First-principles data

scheelite WSrO₄ (space group I4₁/a, #88)
functional: perturbation theory (r2SCAN+U)
high-frequency dielectric constant used as input to AMSET: 3.3

sulvanite-type NbCu₃S₄
functional: the Bethe-Salpeter equation (on r2SCAN's bands)
S_1 exciton binding energy (BSE): 0.460 eV
energy of the first bright exciton relative to the lowest singlet exciton: 180 meV
E(first non-dark singlet) − E(S_1): 0.000 meV
total oscillator strength of the lowest bright exciton: 0.81 per nm³
oscillator strength of the first bright exciton along its strongest polarization direction: 0.8 per nm³
exciton singlet–triplet splitting: 175.1 meV

Al₂Si₂O₇ (space group C2/c, #15)
functional: Boltzmann equation in r2SCAN+U
coherence fraction κ_C/κ_L at 300 K (r2SCAN+U, BTE): 2.49 %
lattice thermal conductivity anisotropy κ_max/κ_min at 300 K (r2SCAN+U, BTE): 1.20
lattice thermal conductivity along the least conductive direction at 300 K (BTE, r2SCAN+U): 20.09 W/m·K
r2SCAN+U BTE mode-averaged phonon linewidth normalized by frequency at 300 K: 0.74 %
average lattice thermal conductivity at 300 K (r2SCAN+U): 21.8 W/m·K

NiKIO₆ (space group P312, #149), temperature: 300, grain: 50
functional: PBEsol
c-axis lattice thermal conductivity at 300 K (BTE, PBEsol): 1.26 W/m·K

Cs2NaTmCl6 (space group Fm-3m)
functional: r²SCAN
ρ_calc: 3.66 g/cc
energy relative to competing phases: -28 meV per atom

Ir₂Ba₃O₉ (space group R3̄c, #167)
functional: r²SCAN
ρ_calc: 7.65 g/cc
energy relative to competing phases: -27 meV per atom
cohesive energy: 5.19 eV per atom

NaGeTaO₅ (space group C2/c, #15)
functional: r²SCAN
formation energy from the elements: -2.50 eV per atom

Bi2CdMnO6 (space group C2/c)
functional: r2SCAN+U
remark: without scattering by spins
r2SCAN+U phonon thermal conductivity in the a direction at 300 K from Boltzmann transport theory: 2.08 W/m·K
lattice thermal conductivity along the b axis at 300 K (BTE, r2SCAN+U): 2.13 W/m·K
c-axis lattice thermal conductivity at 300 K from the Boltzmann transport equation with r2SCAN+U: 2.69 W/m·K
maximum directional κ_L at 300 K from the r2SCAN+U phonon Boltzmann transport equation: 2.69 W/m·K
orientation-averaged κ_ph at 300 K with all elements monoisotopic (Boltzmann transport, r2SCAN with a Hubbard U correction): 2.29 W/m·K

KAg3Al2 (space group Cmcm)
functional: anisotropic Eliashberg theory in r2SCAN
anisotropic Migdal–Eliashberg critical temperature T_c calculated with r²SCAN: 0.0 K

Sc3NiC4 (space group Immm)
functional: r²SCAN
ρ_calc: 4.52 g/cc
energy relative to competing phases: -11 meV per atom
cohesive energy: 6.44 eV per atom
N(E_F): 0.21 per eV per atom

Pd₇Np (space group Fm3̄m, #225)
functional: PBEsol, Reuss's bound at 300 K
Reuss lower bound on the bulk modulus at T = 300 K from GGA-PBEsol: 174.8 GPa

PaVO5 (space group C2/c)
functional: HSE06
phonon thermal conductivity along a at 300 K from the BTE with HSE06 force constants: 3.15 W/m·K
bb component of the lattice thermal conductivity tensor at 300 K (BTE with HSE06 force constants): 1.12 W/m·K
lattice thermal conductivity along the c axis at 300 K (BTE, HSE06): 3.15 W/m·K
HSE06 BTE mean free path Λ_50 at 50% thermal conductivity accumulation at 300 K: 14.3 nm
orientation-averaged phonon thermal conductivity at 300 K excluding phonon-isotope scattering (BTE with the HSE06 hybrid functional): 2.53 W/m·K
fractional four-phonon scattering rate Γ_4/Γ_tot of heat-carrying phonons at 300 K from the HSE06 Boltzmann transport equation (BTE): 30.6 %

TbNaSe₂ (space group R3̄m, #166)
functional: PBEsol, with HSE06's band energies
acoustic-phonon resistivity share ρ_ac/ρ for electrons (nearest 5%): 0.00 %
electron transport relaxation time τ_e: 11 fs
best-axis electron mobility from a full-matrix-element calculation: 46 cm²/(V s)
magnitude of the Seebeck coefficient at an electron concentration of 10¹⁸ cm⁻³ in that model: 490 uV/K
electron density-of-states effective mass (HSE06): 1.24 m0
ab-plane electron mobility μ_e for tetragonal, trigonal or hexagonal symmetry: 46 cm²/(V s)

Zn₄Cu₂Sr₉O₁₄ (space group C2/m, #12)
functional: r²SCAN
bulk modulus B: 93 GPa

CuAu-I ordered In₀.₅Ga₀.₅As (space group P4̄m2, #115)
functional: DD-RSH-CAM with spin-orbit coupling
calculated electronic band gap: 0.80 eV
measured: In0.5Ga0.5As (alloy, F-43m): band gap 0.81 eV

Hf₃Ba₄O₁₀ (space group I4/mmm, #139)
functional: r2SCAN, of the electrons alone, at long wavelengths
Δn: 0.008
optical index n: 2.051

ordered Hf₀.₅Ti₀.₅W₂ (space group F4̄3m, #216)
functional: r²SCAN
volume per atom: 17.7 Å³/atom

NbAgS₂ (space group P6₃/mmc, #194)
functional: r2SCAN+rVV10
bulk modulus B: 103 GPa

SnZrO₄ (space group Cmmm, #65)
functional: Boltzmann equation in r2SCAN
r2SCAN BTE coherent share of κ_lat at 300 K: 1.23 %
κ_ph anisotropy ratio (max/min, 300 K, r2SCAN-BTE): 1.62
r2SCAN BTE phonon thermal conductivity κ_ph in the direction of poorest heat conduction at 300 K: 24.23 W/m·K
mean phonon Γ/ω at 300 K (r2SCAN BTE): 1.28 %
lattice thermal conductivity (κ_xx + κ_yy + κ_zz)/3 at 300 K in r2SCAN: 29.8 W/m·K

SbTe₅ (space group P2/m, #10), (102̄)-oriented surface
functional: r2SCAN+rVV10
work function φ: 4.88 eV

γ-Er₂Si₂O₇
functional: BSE on r2SCAN
O K-edge linear dichroism: 1.946 Mb
BSE depth of the lowest-energy O K-edge XAS peak below the CBM: 0.7 eV

Al₂GaN₃ (space group Cmc2₁, #36), temperature: 300
functional: HSE06
lattice thermal conductivity (LTC) along the highest-LTC direction, HSE06-BTE, 300 K: 119.36 W/m·K
orientation-averaged phonon thermal conductivity at 300 K excluding phonon-isotope scattering (BTE with the HSE06 hybrid functional): 115.12 W/m·K
fractional four-phonon scattering rate Γ_4/Γ_tot of heat-carrying phonons at 300 K from the HSE06 Boltzmann transport equation (BTE): 1.7 %
HSE06 BTE mean free path Λ_50 at 50% thermal conductivity accumulation at 300 K: 652.1 nm
phonon thermal conductivity along a at 300 K from the BTE with HSE06 force constants: 105.09 W/m·K
bb component of the lattice thermal conductivity tensor at 300 K (BTE with HSE06 force constants): 108.86 W/m·K

Cu3Zr3Te8 (space group R-3m)
functional: r²SCAN
ρ_calc: 6.27 g/cc
energy relative to competing phases: 102 meV per atom
cohesive energy: 3.99 eV per atom
N(E_F): 0.35 per eV per atom

ZrV3O9 (space group C2/c)
functional: r²SCAN
remark: the magnetic order is undecided
largest atom-resolved magnetic moment: 0.33 μB
μ_0M_s: 0.05 T
ferromagnetic stabilization energy relative to the lowest competing magnetic order: 1 meV per magnetic atom

Mg3TeO6 (space group R-3)
functional: G0W0 from r2SCAN, with spin-orbit coupling where it matters, at 300 K
G0W0 hole density-of-states effective mass: 13.03 m0

PaLaTe₄ (space group R3̄m, #166)
functional: r2SCANh
remark: without LO-TO splitting
ω_max(Γ): 140 cm-1

TiNi₂O₄ (space group Fd3̄m, #227), gap: G0W0, wavelength: 248, period: 100, width: 30, height: 150
functional: Meep, on r2SCAN with the gap of VASP's G0W0 from r2SCAN
extinction ratio of the wire-grid polariser at a wavelength of 248 nm: 14.2 dB
WGP transmission T (λ = 248 nm): 61 %

SrSc₂Se₄O₁₂ (space group P1̄, #2)
functional: r2SCANh
calculated electronic band gap: 5.41 eV

GaFeMnO₄ (space group Imma, #74)
functional: Meep, on r2SCAN+U with the gap of HSE06
extinction ratio of the wire-grid polariser at a wavelength of 193 nm: 18.5 dB
WGP transmission T (λ = 193 nm): 38 %

PbK₂O₃ (space group Cmc2₁, #36), (110)-oriented surface
functional: r²SCAN
surface formation energy: 0.42 J/m2

anti-K2NiF4-type Bi₂Ca₄O, gap: G0W0, wavelength: 365, period: 100, width: 30, height: 150
functional: r2SCAN+rVV10 with the gap of G0W0 from r2SCAN, with independent particles
refractive index n of the film at 365 nm: 3.63
extinction coefficient κ of the film at a wavelength of 365 nm: 1.09

Ag2CdSiS4 (space group Pmn21)
functional: r2SCAN+rVV10
calculated E_g (direct): 1.50 eV
measured: band gap 2.56 eV (powder, diffuse reflectance)